Computed values

GFN1-xTB (tight binding) run on orthorhombic Co3Ni2Si10 (Immm), +2% (001) biaxial strain finished: strain energy = 5.951 meV atom⁻¹, average in-plane stress (tensile positive) = 3.049 GPa
PBE run on trigonal MgZn2O3 (P3m1) finished: atomic volume = 12.4 Å3/atom
PW91 run on orthorhombic MnFe2 (Fmmm) finished: net magnetic moment μ = 1.78 Bohr magnetons per atom
r2SCAN run on orthorhombic LiCuO (Cmcm) finished: computed bandgap = 1.18 eV
PBEsol run on zincblende SnC finished: atomic volume = 15.9 Å3/atom
LDA run on orthorhombic ZrTi2N3 (Immm), -0.5% (001) biaxial strain finished: mean density of states in a window of roughly ±0.2 eV centred on E_F = 0.419 states/eV per atom
rev-vdW-DF2 run on full-Heusler LiPd2Ge finished: atomic volume = 14.1 Å3/atom
PBE run on 2H-SiGe finished: atomic volume = 22.1 Å3/atom
LDA run on hexagonal MgZnSe2 (P63mc), at 2 GPa finished: a = 3.999 Å, lattice constant c = 13.16 Å, mass density = 4.512 g/cc, mean NN distance = 2.425 Å, shortest Mg nearest-neighbour distance = 2.479 Å, largest Mg–ligand distance in the first coordination shell = 2.524 Å
HSE06@PBE run on SnGeSi2O8 (Pm), +1% biaxial strain in the (010) plane finished: computed bandgap = 3.71 eV
PBEsol run on monoclinic GeSiP2O (Cc) finished: lowest optical phonon frequency at Γ (imaginary shown as negative) = 80.80 1/cm, average ε_∞ = 9.130, n_∞ (orientational average) = 3.022
r2SCAN run on orthorhombic TiNiGe (Pnma) finished: E_f = -0.71 eV/atom
HSE03 run on cubic Ag3CuI4 (P-43m) finished: computed min. direct gap = 2.222 eV
SevenNet-l3i5 (machine-learned potential) run on monoclinic Ta3NbO10 (Pm), -1% (001) biaxial strain finished: atomic volume = 14.1 Å3/atom
PBEsol run on rhombohedral FePdNi2 (R3m), -3% strain along [0001], no Poisson relaxation finished: mean density of states in a window of roughly ±0.2 eV centred on E_F = 1.197 states/eV per atom, mean Fermi speed = 2.630 10⁵ m/s, spin polarization ratio near the Fermi energy = -65.39 %, largest on-site spin moment = 2.649 μB, strain energy = 13.94 meV atom⁻¹, uniaxial tensile stress (negative in compression) = -12.67 GPa
HSE06 run on Si2AsP, ultrathin sheet finished: computed bandgap = 2.53 eV
PBEsol run on orthorhombic Ca2PbSn5 (Pmmm), under +4.5% shear between [100] and [001] (remark: doubtful) finished: strain energy = 5.505 meV atom⁻¹
r2SCAN run on Ir3Ge7-type Mo3Sb7, uniaxial strain ∥ [111]: +0.5% finished: atomic volume = 22.3 Å3/atom
PET-MAD-S 1.6 (machine-learned potential) run on cubic LiInIr4O8 (F-43m), (001) plane strained biaxially by +2%, remaining dimensions unchanged finished: strain energy = 9.215 meV atom⁻¹, average in-plane stress (tensile positive) = 5.935 GPa
PBE+D3(BJ) run on Mo3ReS8 (Imm2), +1% biaxial strain in the (001) plane finished: largest Re–ligand distance in the first coordination shell = 2.407 Å, lattice strain Δd/d_0 of the (001) planes = -0.282 %
PBEsol run on trigonal GaBNP (P3m1) finished: atomic volume = 11.7 Å3/atom
PBE+D3(BJ) run on tetragonal Ga5Te3S2 (I4/mmm), at 1 GPa finished: dilatation ΔV/V = -1.860 %
MACE-MPA-0 (machine-learned potential) run on tetragonal CdCoO2 (P-4m2), uniaxial strain ∥ [110]: +0.5% finished: atomic volume = 14.4 Å3/atom
r2SCAN run on orthorhombic CsPbBr3 (Pnma), +2% strain along [100], no Poisson relaxation finished: mean NN distance = 3.126 Å, shortest Pb nearest-neighbour distance = 2.871 Å, largest Pb–ligand distance in the first coordination shell = 3.242 Å
PBEsol run on tetragonal Sr2RuSnO6 (I4/m), at 2.5 GPa finished: a = 5.548 Å, lattice constant c = 8.079 Å, mass density = 6.557 g/cc, mean NN distance = 2.096 Å, shortest O nearest-neighbour distance = 1.978 Å, largest O–ligand distance in the first coordination shell = 2.061 Å
PBE run on hexagonal HfAuGa (P-6m2), (0001) plane strained biaxially by +4.5%, remaining dimensions unchanged finished: mean NN distance = 2.836 Å, shortest Ga nearest-neighbour distance = 2.707 Å, largest Ga–ligand distance in the first coordination shell = 2.707 Å
PBEsol run on tetragonal SiGeO4 (I-4m2) finished: E_f = -2.17 eV/atom
AM05 run on trigonal Lu2YSc3O9 (P3m1), -3% (0001) biaxial strain finished: electron effective mass m* = 1.26 m_e
PBE run on trigonal GaVC2 (P3m1), uniaxial strain ∥ [0001]: -2.25% finished: atomic volume = 12.1 Å3/atom
PBE run on trigonal Ti10CoHg6 (P-31m) finished: largest on-site spin moment = 0.000 μB
LDA run on dhcp Fe (remark: doubtful) finished: atomic volume = 9.6 Å3/atom; vs experiment: Fe (Im-3m): volume = 11.73 Å³/atom (diffraction)
GFN1-xTB (tight binding) run on trigonal Ga3PAs2 (P3m1) finished: atomic volume = 23.5 Å3/atom